KPbCl3 (space group Pm-3m); PET-OMAD-S (machine-learned potential); lowest zone-centre optic mode frequency (negative when imaginary): -72.62 cm-1
barium silicide (space group P6/mmm); r²SCAN+D3(BJ); V/N: 24.8 Å³/atom; vs lab value: volume 26.87 Å³/atom (diffraction)
HgZnS2 (space group P3m1), at p = 2 GPa; r2SCAN; a: 3.926 angstrom; lattice parameter c: 19.75 angstrom; calculated density: 6.237 g/cm³; mean distance to the closest neighbouring atom: 2.374 angstrom; shortest center-to-vertex distance in the Zn coordination polyhedron: 2.294 angstrom; longest Zn bond length in the first coordination shell: 2.374 angstrom
InGa5N6 (space group P31m), -1% biaxial strain in the (10-10) plane; PBEsol; V/N: 11.8 Å³/atom
Nb3Ta3PtAl (space group R3); PBEsol; density of electronic states g(E) within roughly 0.2 eV on either side of the Fermi level: 1.333 states/eV per atom
MgCd2SnO4 (space group Amm2), +1% uniaxial strain along [010]; HSE06@PBE; computed smallest valence-to-conduction band gap at the same k-point: 1.208 eV
W4S5Se3 (space group Pm), +1% biaxial strain in the (001) plane; PBE+D3(BJ); me*: 0.43 m0
ZrRuCo5Ge6 (space group Cmm2), biaxially strained by +1.5% in the (010) plane; PBEsol; V/N: 13.4 Å³/atom